Calculated properties

LaLi2AgP2 in P-3m1, no. 164, +3% [0001] uniaxial strain | r²SCAN+SOC | volume 18.5 Å³/atom
PtSrSe6 in P-1, no. 2 | PBEsol | volume 30.0 Å³/atom
GaCoFeTi in F-43m, no. 216 | AM05 | volume 11.7 Å³/atom
BiLiS2 in R-3m, no. 166, -1.5% isotropic strain within the (0001) plane | r²SCAN+D4 | volume 20.7 Å³/atom
TaMoSi in Ima2 | PET-MAD-S 1.6 (machine-learned potential) | volume 15.2 Å³/atom
Be2Zn3Se4Te in R3m, -1% biaxial strain in the (11-20) plane | HSE06 | volume 21.5 Å³/atom
Ge3S2Se3Te in P3m1, no. 156 | LDA | volume 21.5 Å³/atom
AlCu2Ta in P4/mmm, no. 123 | LDA | volume 13.2 Å³/atom
GaP in P6_3/mmc, no. 194, at a pressure of 2 GPa | mBEEF | volume 16.4 Å³/atom [measured: GaP (F-43m) at ambient pressure: volume 20.24 Å³/atom (diffraction)]
NiO in R-3m, -0.75% uniaxial strain along [11-20] | PBEsol | volume 8.7 Å³/atom [measured: unstrained NiO (Fm-3m): volume 9.12 Å³/atom (diffraction)]
ZnAg2GeS4 in Pc, no. 7 | r²SCAN+SOC | volume 21.5 Å³/atom
rocksalt GeC in Fm-3m, no. 225 | PET-MAD-S 1.6 (machine-learned potential) | volume 10.2 Å³/atom
NaAg4Cl5 in I4/mmm, +1.5% uniaxial strain along [001] | r²SCAN+D4 | volume 21.2 Å³/atom
Co2LuGe2 in I4/mmm, no. 139, -1.5% [001] uniaxial strain | HISS | volume 14.7 Å³/atom
AlGaCuZn in Cmme, no. 67 | PET-OMat-S (machine-learned potential) (remark: doubtful: it relaxed to a cell whose proportions differ from the given one's by over 8%) | volume 15.0 Å³/atom
AlZnRh2 in Fm-3m, no. 225, +1% [001] uniaxial strain | MACE-MPA-0 (machine-learned potential) | volume 13.7 Å³/atom
TiScN in P-6m2, no. 187 | HISS+SOC | volume 13.7 Å³/atom
AgZnSbO4 in I-4 | PBEsol | volume 16.5 Å³/atom
ZrY3O in Pm-3m, no. 221 | LAK | volume 23.9 Å³/atom
Zn3CdS3Te in Cm, no. 8, +3% [100] uniaxial strain | revPBE0 | volume 24.1 Å³/atom
ScRhIr2 in P4/mmm | r²SCAN+rVV10 | volume 14.8 Å³/atom
HfSnSSe3 in Cm, no. 8 | rev-vdW-DF2 | volume 25.3 Å³/atom
CdPb4STe4 in R-3m, no. 166, at a pressure of 4 GPa | CHGNet 0.3.0 (machine-learned potential) | volume 29.7 Å³/atom
Mo5Al in Cmmm | HSE06 | volume 15.2 Å³/atom